DFT results

DFT-HSE06 predicts that a neutral missing I atom (next to 1 K, 3 Rb and 2 Tl) in Rb$_2$KTlI$_4$ [P2/m] (periodic cell with 32 atoms) has a theoretical maximum gap around the Fermi energy of 2.857 eV, a theoretical electronic gap between occupied and empty levels of 0.833 eV, a total spin moment per cell of 1 Bohr magnetons and a maximum site-projected spin moment of 0.158 Bohr magnetons.
BEEF-vdW predicts that CuAu2Te4 [C2/m] has an electronic density of states near the Fermi level (within about 0.4 eV) of 0.505 states/eV per atom.
DFT-r2SCAN gives the (110) surface of Zr$_3$ZnO [Cmcm] (slab thickness = 12.9 Å) a surface energy γ of 1.9 J m⁻².
DFT-PBEsol gives a Ba atom occupying an Y lattice site (15-fold site) in Y$_5$Si$_3$ [P6$_3$/mcm] (1 out of 20) an electronic density of states near the Fermi level (within about 0.4 eV) of 0.702 states/eV per atom.
DFT-HSE06 predicts that a neutral missing Ba atom in BaLaPd$_2$As$_2$ [P$\bar{3}$m1] (24-atom cell, chemical potentials of the pure elements) (remark: doubtful: it includes the strain energy of another functional's geometry) has a defect formation energy of 4.4 eV.
HSE06+D3(BJ) predicts that ordered Hf$_{0.6}$Zr$_{0.4}$S$_{1.8}$Se$_{0.2}$ [P3m1] has a theoretical maximum gap around the Fermi energy of 1.154 eV and a theoretical electronic gap between occupied and empty levels of 1.154 eV.
DFT-HSE06 gives Y3AsS2 [Immm] (remark: doubtful: it includes the strain energy of another functional's geometry) a ΔE$_f$ of -2.1 eV/atom.
vdW-DF-cx gives Cs$_3$AuO [P6$_3$/mmc] an atomic volume of 35 Å³ per atom. Measurements on Cs3AuO (P63/mmc) find a volume of 37.49 Å³/atom (diffraction).
DFT-HSE06 gives the (11-20) surface of GaSiO3 [P-31m] (7.0 Å film) a theoretical smallest valence-to-conduction band gap at the same k-point of 4.681 eV.
DFT-r2SCAN gives a neutral Zn vacancy (site 2 of 3) in ZrPt6Zn5 [C2/m] (36-atom cell) an electronic density of states near the Fermi level (within about 0.4 eV) of 0.249 states/eV per atom.
DFT-PBEsol predicts that a neutral missing B atom in Ba$_2$PbB$_6$O$_{12}$ [R$\bar{3}$] (periodic cell with 42 atoms) has a total spin moment per cell of 1 Bohr magnetons and a maximum site-projected spin moment of 0.327 Bohr magnetons.
DFT-HSE06 predicts that a Cu atom occupying a Ca lattice site in fluorite CaF$_2$ (1 out of 8) has a theoretical maximum gap around the Fermi energy of 4.986 eV, a theoretical electronic gap between occupied and empty levels of 4.986 eV, a total spin moment per cell of 1 Bohr magnetons and a maximum site-projected spin moment of 0.850 Bohr magnetons. When undoped CaF2 (Fm-3m) is measured, the band gap is 12.6 eV.
HSE03 predicts that Ti2AlN [P63/mmc] has an electronic density of states near the Fermi level (within about 0.4 eV) of 0.357 states/eV per atom.
DFT-r2SCAN predicts that LiFeCl$_4$ [I$\bar{4}$] has a direction-averaged hole mass m$_h$ (harmonic mean) of 2.001 m_0 and a maximum site-projected spin moment of 3.906 Bohr magnetons.
DFT-r2SCAN predicts that the (010) surface of Ca$_2$PdAu [P2$_1$/m] (slab thickness = 8.9 Å) has an electronic density of states near the Fermi level (within about 0.2 eV) of 0.477 states/eV per atom.
DFT-HSE06 gives eta2-AlCu [C2/m] an electronic density of states near the Fermi level (within about 0.4 eV) of 0.170 states/eV per atom.